Calculated properties

ZrHf$_{4}$CN$_{4}$ (R3m) was studied in GGA-PBE, where its volume equals 11.9 Å^3/atom.
Within GGA-PBEsol, tin(IV) oxide (Fddd) is found to have a volume of 22.9 Å^3/atom. Experimentally, SnO2 (P42/mnm) has a volume of 11.91 Å³/atom (diffraction).
manganous oxide (R$\bar{3}$m) (-3% biaxial strain in the (0001) plane) was studied in GGA-PBE, where its volume equals 10.6 Å^3/atom. In the lab, unstrained MnO (Fm-3m) shows a volume of 10.98 Å³/atom (diffraction).
cubic BaZrO3 (Pm-3m) was studied in GGA-PBE, where its volume equals 15.1 Å^3/atom. In the lab, it shows a volume of 14.73 Å³/atom (diffraction).
Within GGA-PBEsol, sodium chromium oxide (C2/m) is found to have a volume of 10.0 Å^3/atom.
Cu2InAlO4 (P312) was studied in SevenNet-l3i5 (machine-learned potential), where its volume equals 12.1 Å^3/atom.
Within GGA-PBE, ScIn2AlN4 (P4mm) (+1.6% uniaxial strain along [110]) is found to have a volume of 11.8 Å^3/atom.
Within PET-OMat-S+D3(BJ) (machine-learned potential), GeSiO4 (Fmmm) (at 4 GPa) is found to have a volume of 18.9 Å^3/atom.
Within PBE+D3, InB$_{6}$P$_{7}$ (Fmm2) is found to have a volume of 17.6 Å^3/atom.
copper thiochromite (Fd$\bar{3}$m) (at 1.5 GPa) was studied in SevenNet-l3i5 (machine-learned potential), where its volume equals 16.8 Å^3/atom. Measurements on CuCr2S4 (Fd-3m) at ambient pressure find a volume of 16.86 Å³/atom (diffraction).
Ga$_{2}$AlLi$_{3}$S$_{3}$Se$_{3}$ (Cm) was studied in rVV10, where its volume equals 18.3 Å^3/atom.
InBSb$_{2}$ (R3m) was studied in DFT-LDA, where its volume equals 25.1 Å^3/atom.